Calculated properties

Q: What does LDA give for PbSi4CGe4 (Imm2)?
A: The volume per atom is 19.6 A^3/atom.

As measured, AuCd (Pm-3m) has a volume of 18.30 Å³/atom (diffraction).
Task: estimate the r2SCAN result for B2 AuCd (Pm-3m, #221).
Answer: volume per atom 18.9 A^3/atom

Q: What does LDA give for Cd1 Pb1 Se2 (P4/mmm, #123)?
A: The volume per atom is 24.5 A^3/atom.

Q: What does MACE-MPA-0 (machine-learned potential) give for Al1 Ga1 N3 Sc1 (Imm2, #44)?
A: The volume per atom is 10.0 A^3/atom.

Q: What does PET-OMat-S (machine-learned potential) give for As3 Hf1 Se1 Zr1 (P4mm, #99) (+3% (110) biaxial strain)?
A: The volume per atom is 20.4 A^3/atom.

Q: What does PW91 give for CoNiSi4 (R-3m) (+3% uniaxial strain along [0001])?
A: The volume per atom is 13.4 A^3/atom.

Q: What does PBE give for Hf5Al2C3 (R-3m) (-1.2% biaxial strain in the (0001) plane)?
A: The volume per atom is 15.6 A^3/atom.

As measured, unstrained NiAl (Pm-3m) has a volume of 11.96 Å³/atom (diffraction).
Task: estimate the PBE result for B2 NiAl (Pm-3m, #221) (-2% (110) biaxial strain).
Answer: volume per atom 11.8 A^3/atom

Task: estimate the AM05 result for Ge1 Hf1 Nb2 O8 (Cm, #8).
Answer: volume per atom 14.0 A^3/atom

Q: What does PBEsol give for GeSiO4 (C2221) (+2% biaxial strain in the (001) plane)?
A: The volume per atom is 15.1 A^3/atom.

Task: estimate the PET-OMat-S (machine-learned potential) result for Co2 Ir1 Ta1 (P4/mmm, #123).
Answer: volume per atom 13.1 A^3/atom

Measurements on BaSi2 (P-3m1) find a volume of 25.20 Å³/atom (diffraction).
Q: What does PET-OMAD-S (machine-learned potential) give for EuGe2-type BaSi2?
A: The volume per atom is 24.6 A^3/atom.